First-principles data

Formula & Symmetry & Case & Functional & Remark & Result & experimental value \\
\hline
SrGeP2O8 & C2/m & - & MACE-MPA-0 (machine-learned potential) & - & ΔE$_f$ -2.51 eV atom⁻¹ & - \\
Ga2TeSe & R3m & - & r2SCAN+rVV10 & doubtful & average electron effective mass 0.14 m0 & - \\
BaBO$_3$ & P1, #1 & - & r²SCAN & - & static ε$_r$ 8.2 & - \\
H$_2$SO$_4$ (sulphuric acid) & C2/c, #15 & at a pressure of 6 GPa & HSE06+D3(BJ) & - & calculated band gap 8.96 eV & - \\
SrPtGa & P$\bar{6}$m2, #187 & - & r²SCAN & - & ρ$_{calc}$ 8.019 g/cm3; average nearest-neighbour interatomic distance 2.779 angstrom; length of lattice vector a 4.301 angstrom; lattice parameter c 4.556 angstrom; ⟨d⟩ from the Ga site to its 3 NNs 2.483 angstrom & - \\
zinc-blende boron monophosphide & F$\bar{4}$3m, #216 & [110], [001] shear strain component = +3% & GFN1-xTB (tight binding) & - & calculated smallest valence-to-conduction band gap at the same k-point 2.771 eV & BP (F-43m): smallest direct gap 4.25 eV (film, photo- and electroreflectance) \\
Na2AsInTe4 & P2/m & - & GGA-PBEsol & - & polycrystalline shear modulus in the Voigt-Reuss-Hill approximation 17.77 GPa; Young's modulus E in the Hill approximation 45.32 GPa; Poisson's ratio (Voigt–Reuss–Hill average) 0.275; speed of sound (longitudinal, polycrystalline) 3.260 km s⁻¹; polycrystalline transverse sound velocity 1.815 km s⁻¹; Debye temperature from elastic wave velocities 196.5 K & - \\
In$_2$AlGa$_3$N$_6$ & P1, #1 & - & MACE-MPA-0 (machine-learned potential) & - & min. optical phonon freq. at Γ (imag. as negative) 100.1 1/cm & - \\
BaAuSn & P63/mmc & +1.5% biaxial strain in the (11-20) plane & HSEsol & without LO-TO splitting & ω$_{max}$(Γ) 159 1/cm & - \\
TaNbVN3 & P3 & - & HISS+SOC & - & DOS within ~0.4 eV of E$_F$ 0.141 states/eV per atom & - \\
Cu2NiZrO4 & P2/m & - & PET-OMat-S (machine-learned potential) & - & bulk modulus B$_0$ 129 GPa & - \\
CuAu-ordered CuInS2 & P-4m2 & +0.5% biaxial strain in the (001) plane & PET-MAD-S 1.6+D3(BJ) (machine-learned potential) & without LO-TO splitting & ω$_{max}$(Γ) 310 1/cm & unstrained CuInS2 (I-42d): highest zone-centre phonon 328 cm⁻¹ (infrared spectroscopy) \\
AgMg$_2$GaO$_4$ & I$\bar{4}$2m, #121 & [001], [100] shear strain component = +3.38% & r²SCAN & - & E$_{strained}$ − E$_{unstrained}$ 2.442 meV per atom; shear stress τ 1.842 GPa & - \\
zinc-blende gallium(III) antimonide & - & - & optB86b-vdW & - & volume 29.3 A^3/atom & - \\
PtNi3Ge2Si2 & Amm2 & - & GGA-PBEsol & - & ΔE$_f$ -0.41 eV atom⁻¹ & - \\
W$_2$Co & Fmmm, #69 & - & GGA-PBEsol & - & polycrystalline transverse sound velocity 2.405 km s⁻¹; Debye temperature from elastic wave velocities 336.0 K & - \\
HfIr & P4/mmm, #123 & - & HSE12s & - & volume 17.2 A^3/atom & - \\
Mo$_2$NbRu$_2$Cu & P4mm, #99 & - & GGA-PBEsol & - & min. optical phonon freq. at Γ (imag. as negative) 91.86 1/cm; basal-plane ρ$_e$-ph at room temperature 26.69 μΩ cm; phonon-limited resistivity along the c axis at room temperature 53.93 μΩ cm; electron-phonon interaction constant lambda 1.373; electron mean free path at room temperature 2.431 nm & - \\
Ni9Ga2Ge & P-3m1 & - & r²SCAN & - & DOS within ~0.4 eV of E$_F$ 0.624 states/eV per atom; spin polarization near the Fermi level -45.79 %; maximum phonon frequency at Γ (simulation cell) 295.4 1/cm; maximum local spin moment 0.300 μB; mixing enthalpy with respect to Pm$\bar{3}$m Ni$_3$Ge and Pm$\bar{3}$m Ni$_3$Ga -0.165 meV per atom & - \\
TiNbC$_2$ & R$\bar{3}$m, #166 & - & DFT-LDA & - & volume 10.4 A^3/atom & - \\
Sc$_3$Zr$_3$Ru$_3$CuPt$_2$ & Imm2, #44 & - & rev-vdW-DF2 & doubtful: it includes the strain energy of another functional's geometry & ΔE$_f$ -0.73 eV atom⁻¹ & - \\
In$_2$Al$_3$N$_5$ & R$\bar{3}$m, #166 & at a pressure of 2.5 GPa & r²SCAN & - & min. optical phonon freq. at Γ (imag. as negative) 93.34 1/cm; mean phonon thermal conductivity κ$_{ph}$ at a temperature of 300 K 13.21 W/mK; phonon thermal conductivity κ$_{ph}$ in the plane normal to c at room temperature 14.65 W/mK; c-axis κ$_{lat}$ at room temperature 10.32 W/mK; isotopically pure lattice thermal conductivity κ$_{pure}$ at room temperature, averaged over x, y and z 13.23 W/mK & - \\
WTaRh$_6$ & P$\bar{6}$m2, #187 & - & GGA-PBEsol & without LO-TO splitting & ω$_{max}$(Γ) 257 1/cm & - \\
In3Ga2P4Sb & Cm & - & r²SCAN & - & volume 25.1 A^3/atom & - \\